Simulation summary

r²SCAN+D3(BJ) run on CdBr2 in P63mc, sheet, 1 layer finished: computed direct band gap = 3.992 eV [measured: bulk CdBr2 (R-3m): band gap 4.47 eV]
r2SCAN run on Ge3SeSn2Te4(100) slab in No. 44, 4.2 Å slab finished: computed direct band gap = 0.493 eV
r²SCAN+rVV10 run on AsP3 in No. 8, atomically thin sheet, 1L finished: computed direct band gap = 2.168 eV
HSEsol run on BrClPb(110) slab in No. 62, 5.9 Å slab finished: computed direct band gap = 4.350 eV
HSE06 run on Ca2LuO6Sb(11-20) slab in No. 148, 8.6 Å slab finished: computed direct band gap = 3.834 eV
HSE06 run on AsLaSbY(11-20) slab in No. 160, 8.6 Å slab finished: computed direct band gap = 0.761 eV
HSE06 run on Ca5S6Sr in No. 12 finished: computed direct band gap = 4.033 eV, hole eff. mass (directional harmonic avg.) = 0.500 m0
HSE06 run on GaLiO2 in No. 122 finished: computed direct band gap = 5.075 eV [measured: GaLiO2 (Pna21): band gap 5.6 eV (powder, optical band gap)]
HSE06 run on Cu2GeS3(010) slab in No. 44, 11.0 Å slab finished: computed direct band gap = 0.752 eV [measured: bulk Cu2GeS3 (Cc): band gap 1.59 eV (exciton photoluminescence)]
r²SCAN+rVV10 run on Pd2SeS3 in P21 finished: computed direct band gap = 1.097 eV
r2SCAN run on RbAgS3 in C2/c, (001) surface, 10.5 Å film finished: computed direct band gap = 1.730 eV
r2SCAN run on GaN2Sc(010) slab in No. 8, 6.7 Å slab finished: computed direct band gap = 2.097 eV